Calculated properties

formula, space group, system, functional, result, lab value
lithium lutetium telluride (LiLuTe2), "R-3m, #166", -, r2SCAN, lattice parameter along the a axis 4.275 Å; c 21.14 Å; crystal density 6.506 g/cm^3; nearest-neighbor distance averaged over all atoms 3.029 Å, -
metallic rhodium (Rh), "P6_3/mmc, #194", -2% equibiaxial strain in (0001), r2SCAN, lattice parameter along the a axis 2.634 Å; c 8.896 Å; crystal density 12.79 g/cm^3; nearest-neighbor distance averaged over all atoms 2.634 Å; minimum distance from Rh to its nearest neighbors 2.634 Å; d_max from Rh to its first coordination shell 2.694 Å, "unstrained Rh (cubic, Fm-3m): density = 12.4 g/cm³"
BaRh2GeAs, "I4mm, #107", +1.5% equibiaxial strain in (001), r2SCAN, lattice parameter along the a axis 4.157 Å; c 12.68 Å; crystal density 7.440 g/cm^3; nearest-neighbor distance averaged over all atoms 2.648 Å; minimum distance from Ba to its nearest neighbors 3.462 Å; d_max from Ba to its first coordination shell 4.157 Å, -
PtS2Cl6, P-1, at 8 GPa, r2SCAN+D3(BJ), lattice parameter along the a axis 4.675 Å; lattice parameter b 5.433 Å; c 7.458 Å; crystal density 4.403 g/cm^3; nearest-neighbor distance averaged over all atoms 2.100 Å; minimum distance from Pt to its nearest neighbors 2.235 Å, "PtS2Cl6 (P-1): a = 4.339, b = 6.821, c = 8.174 Å (on the paper's own axes)"
MgCu2GeSe4, "I-42m, #121", -, r2SCAN, lattice parameter along the a axis 5.720 Å; c 11.06 Å; crystal density 4.955 g/cm^3; nearest-neighbor distance averaged over all atoms 2.428 Å; mean interatomic distance between selenium and its 4 nearest neighbouring atoms 2.452 Å, -
strontium nickel tin germanide (SrNiSnGe2), "I4mm, #107", -, r2SCAN, lattice parameter along the a axis 4.523 Å; c 10.22 Å; crystal density 6.515 g/cm^3; nearest-neighbor distance averaged over all atoms 2.624 Å, -
HfZrMoNi, P4mm, -, r2SCAN, lattice parameter along the a axis 3.287 Å; c 6.385 Å; crystal density 10.21 g/cm^3; nearest-neighbor distance averaged over all atoms 2.811 Å; mean interatomic distance between molybdenum and its 14 nearest neighbouring atoms 3.011 Å, -
Pd3AuInSn intermetallic, "P3m1, #156", -, r2SCAN, lattice parameter along the a axis 4.573 Å; c 5.666 Å; crystal density 12.13 g/cm^3; nearest-neighbor distance averaged over all atoms 2.727 Å, -
AlB2-type zirconium boride, "P6/mmm, #191", -0.8% uniaxial strain parallel to [1-100], r2SCAN, lattice parameter along the a axis 3.148 Å; c 3.560 Å; crystal density 6.108 g/cm^3; nearest-neighbor distance averaged over all atoms 2.055 Å; minimum distance from Zr to its nearest neighbors 2.542 Å; d_max from Zr to its first coordination shell 2.549 Å, "unstrained ZrB2 (P6/mmm): a = 3.167, c = 3.529 Å; unstrained ZrB2 (hexagonal, P6/mmm): density = 6.09 g/cm³ (from X-rays)"
NaBrF2, P63/mmc, at 8 GPa, r2SCAN, lattice parameter along the a axis 3.478 Å; c 11.59 Å; crystal density 3.856 g/cm^3; nearest-neighbor distance averaged over all atoms 2.025 Å; minimum distance from F to its nearest neighbors 1.962 Å; d_max from F to its first coordination shell 1.962 Å, -
copper titanium telluride (Cu4TiTe4), "I-42m, #121", -, r2SCAN, lattice parameter along the a axis 5.956 Å; c 12.06 Å; crystal density 6.308 g/cm^3; nearest-neighbor distance averaged over all atoms 2.570 Å; minimum distance from Cu to its nearest neighbors 2.549 Å; d_max from Cu to its first coordination shell 2.852 Å, -
LaLuAg2Cu2Zn6, "Imm2, #44", +1.6% equibiaxial strain in (010), r2SCAN, lattice parameter along the a axis 5.308 Å; lattice parameter b 8.495 Å; c 9.335 Å; crystal density 8.276 g/cm^3; nearest-neighbor distance averaged over all atoms 2.653 Å; minimum distance from Lu to its nearest neighbors 2.979 Å, -
cesium vanadium bromide (CsVBr6), "C2/m, #12", -, r2SCAN, lattice parameter along the a axis 10.87 Å; lattice parameter b 7.380 Å; c 8.846 Å; crystal density 3.811 g/cm^3; nearest-neighbor distance averaged over all atoms 2.599 Å; conventional unit-cell parameter β 125.5 deg, -
La2Ir2Cu intermetallic, "Immm, #71", -, r2SCAN, lattice parameter along the a axis 4.312 Å; lattice parameter b 5.817 Å; c 8.525 Å; crystal density 11.27 g/cm^3; nearest-neighbor distance averaged over all atoms 2.743 Å, -
Sr2Ru4Si3Ge, "Amm2, #38", under 7.5 GPa pressure, r2SCAN, lattice parameter along the a axis 5.945 Å; lattice parameter b 5.942 Å; c 9.739 Å; crystal density 7.109 g/cm^3; nearest-neighbor distance averaged over all atoms 2.523 Å; minimum distance from Ru to its nearest neighbors 2.340 Å, -
SrMgZn2Ge2, P-3m1, -0.8% biaxial strain in the (0001) plane, r2SCAN, lattice parameter along the a axis 4.237 Å; c 7.945 Å; crystal density 5.216 g/cm^3; nearest-neighbor distance averaged over all atoms 2.665 Å; minimum distance from Zn to its nearest neighbors 2.469 Å; d_max from Zn to its first coordination shell 2.469 Å, -
Cd2GeSiAs4, "I-4, #82", -, HSE06, lattice parameter along the a axis 5.952 Å; c 11.14 Å; crystal density 5.263 g/cm^3; nearest-neighbor distance averaged over all atoms 2.448 Å; minimum distance from Cd to its nearest neighbors 2.649 Å; d_max from Cd to its first coordination shell 2.654 Å, -
silver vanadium telluride (Ag3VTe4), "P-43m, #215", -, HSE06, lattice parameter along the a axis 6.496 Å; crystal density 5.362 g/cm^3; nearest-neighbor distance averaged over all atoms 2.638 Å, -
zirconium titanium nitride (ZrTi2N3), "P4/nmm, #129", -, r2SCAN, lattice parameter along the a axis 3.100 Å; c 13.07 Å; crystal density 6.051 g/cm^3; nearest-neighbor distance averaged over all atoms 2.105 Å, -
CmNi2, "Fd-3m, #227", -, PBEsol, lattice parameter along the a axis 7.045 Å; crystal density 13.85 g/cm^3; nearest-neighbor distance averaged over all atoms 2.634 Å, -
scandium indium selenide (ScInSe2), "Cm, #8", -, PBEsol, lattice parameter along the a axis 6.625 Å; lattice parameter b 3.825 Å; c 7.973 Å; crystal density 5.436 g/cm^3; nearest-neighbor distance averaged over all atoms 2.812 Å; mean interatomic distance between scandium and its 6 nearest neighbouring atoms 2.694 Å, -
Y2B, R-3m, -, PBEsol, lattice parameter along the a axis 3.643 Å; c 18.89 Å; crystal density 4.327 g/cm^3; nearest-neighbor distance averaged over all atoms 2.575 Å, -
Ba2Ni, R-3m, -, r2SCAN, lattice parameter along the a axis 4.490 Å; c 22.21 Å; crystal density 4.283 g/cm^3; nearest-neighbor distance averaged over all atoms 3.077 Å; mean interatomic distance between nickel and its 6 nearest neighbouring atoms 3.077 Å, -
Ti3Nb2Pd intermetallic, "P4/mmm, #123", -, PBEsol, lattice parameter along the a axis 3.182 Å; c 9.620 Å; crystal density 7.429 g/cm^3; nearest-neighbor distance averaged over all atoms 2.757 Å, -